Simulation summary

r2SCAN predicts that Ir2TeSeF2 in #156 ((2,2) superlattice) (remark: doubtful: it includes the strain energy of another functional's geometry) has a formation energy of -0.80 eV per atom. SevenNet-0 (machine-learned potential) predicts that monoclinic BaBiO3 in #12 has a volume of 17.2 Å³ per atom. Experimentally, it has a volume of 16.35 Å³/atom (diffraction). HSE06 predicts that NiIn2 in #140 has a theoretical band gap of 0.00 eV. GW (G0W0@HSE06) predicts that PbSe2 in Pnnm has a median energy of the optical transitions of 4.294 eV. PBEsol gives Cd2SiGeN4 in #82 ((3,3) superlattice) a hole mass (harmonic mean over directions) of 1.024 m_e. LDA gives VCoSi2 in P4/nmm (remark: doubtful: it includes the strain energy of another functional's geometry) a formation energy of -0.52 eV per atom. r²SCAN+rVV10 gives V3Mo3RhGa in #146 ((1,1) superlattice) (remark: doubtful: it includes the strain energy of another functional's geometry) a formation energy of -0.21 eV per atom. mBEEF gives Ti2Al2N in #166 a density of states within about 0.4 eV of the Fermi level of 0.487 states/eV per atom.